Simulation summary

DFT-PBEsol run on δ-TaN (space group Fm-3m) finished: mean atomic volume = 11 Å³/atom; vs observed: TaN (P6/mmm): volume 11.28 Å³/atom (diffraction)
MACE-MPA-0 (machine-learned potential) run on orthorhombic InN5Sc2Y2 (space group Immm) finished: mean atomic volume = 13 Å³/atom
DFT-PBEsol run on orthorhombic Al6TaW2 (space group C222) finished: mean atomic volume = 16 Å³/atom
hybrid DFT (HSE06) run on tetragonal Ca2Ge3InIr4 (space group P-4m2), -2.4% uniaxial strain along [001] finished: mean atomic volume = 19 Å³/atom
DFT-PBEsol run on monoclinic CoCs2FSSe (space group Cm), +2% uniaxial strain along [11-20] finished: mean atomic volume = 22 Å³/atom
DFT-PBEsol run on tetragonal InPdSn4 (space group P4/mmm) finished: mean atomic volume = 26 Å³/atom
DFT (r2SCAN) run on rosiaite-type lead metaantimonate, -3% biaxial strain in the (0001) plane finished: mean atomic volume = 14 Å³/atom; vs observed: unstrained PbSb2O6 (P-31m): volume 14.49 Å³/atom (diffraction)
MS1 run on tetragonal Al2BeN4Si (space group I-42m) finished: mean atomic volume = 9 Å³/atom